DFT results

- CsTlF2 (P4/mmm): LDA ΔE_f -2.28 eV per atom
- Er4SmNi2Bi (No. 140): PBE ΔE_f -0.45 eV per atom
- SnWS2Se2 (No. 156): optB88-vdW ΔE_f -0.31 eV per atom
- gamma-iron orthosilicate (No. 227): AM05 (remark: doubtful: it includes the strain energy of another functional's geometry) ΔE_f -1.67 eV per atom [observed: formation enthalpy = -1471.5 kJ/mol (γ, spinel, 298 K, evaluated from phase equilibrium and calorimetric data)]
- Be2Zn2SeSTe2 (P3m1): PBEsol ΔE_f -0.46 eV per atom
- MgSnAs2 (No. 46): PET-OMat-S (machine-learned potential) (remark: doubtful: it relaxed to a cell whose proportions differ from the given one's by over 8%) ΔE_f -0.08 eV per atom
- CSi7 (Pm): MACE-MPA-0 (machine-learned potential) ΔE_f 0.16 eV per atom
- CaGa2 (P6/mmm), started as P6/mmm: LDA ΔE_f -0.56 eV per atom [observed: CaGa2 (P63/mmc): formation enthalpy = -116 kJ/mol, or -0.402 eV per atom (give or take 0.05, at 298 K, by liquid-gallium solution calorimetry)]
- Pb2ZrTiO6 (Pmm2): PBEsol ΔE_f -2.47 eV per atom
- CdZnO2 (No. 156): PBE (remark: doubtful: it includes the strain energy of another functional's geometry) ΔE_f -1.16 eV per atom
- MnCoCl2Br2 (No. 12): LDA (remark: not the ground state) ΔE_f -0.94 eV per atom
- PbSc2ZrO6 (No. 155): rSCAN (remark: doubtful: it includes the strain energy of another functional's geometry) ΔE_f -3.13 eV per atom
- Nb2ZrTiO8 (P-42m): r2SCAN (remark: doubtful: it includes the strain energy of another functional's geometry) ΔE_f -3.03 eV per atom
- Zr2AgC (No. 194): LDA (remark: doubtful: it includes the strain energy of another functional's geometry) ΔE_f -0.48 eV per atom
- lead selenide (No. 63): rev-vdW-DF2 ΔE_f -0.53 eV per atom [observed: PbSe (Fm-3m): formation enthalpy = -102.9 kJ/mol (298 K)]
- Ta2WMoAl12 (No. 47): PBEsol ΔE_f -0.26 eV per atom
- LiPt7 (Fm-3m): PET-OMAD-S (machine-learned potential) ΔE_f -0.25 eV per atom
- SnSi3CGe3 (Pmm2): PET-OMAD-S (machine-learned potential) ΔE_f 0.18 eV per atom
- CrIr3B4 (No. 176): PBE ΔE_f -0.20 eV per atom
- MoWN2 (P3m1): PBE ΔE_f -0.29 eV per atom
- GaIn3As4 (No. 160): PET-OMat-S (machine-learned potential) ΔE_f -0.24 eV per atom
- FeZnSb4 (No. 14): PBE ΔE_f 0.20 eV per atom
- cadmium metatantalate (No. 136): LDA (remark: doubtful: it includes the strain energy of another functional's geometry) ΔE_f -2.82 eV per atom
- quaternary Heusler MnFeCoGe: PBEsol ΔE_f -0.20 eV per atom
- Zr3N (No. 182): SevenNet-l3i5 (machine-learned potential) ΔE_f -1.00 eV per atom
- Sr2Pt5Mg5 (No. 38): PBEsol ΔE_f -0.63 eV per atom
- CaCoB3O7 (Cmme): PBE+U ΔE_f -2.69 eV per atom
- Rb2MnI6O18 (No. 148): PBE+U ΔE_f -1.14 eV per atom
- Zn4SSeTe2 (No. 156): MACE-MPA-0 (machine-learned potential) ΔE_f -0.58 eV per atom
- GaGeSbTe4 (No. 119): PET-OMAD-S (machine-learned potential) ΔE_f -0.03 eV per atom
- TiWCu2 (Pmm2): PBE ΔE_f 0.22 eV per atom
- NiTa2O6 (P-1): PBEsol ΔE_f -2.28 eV per atom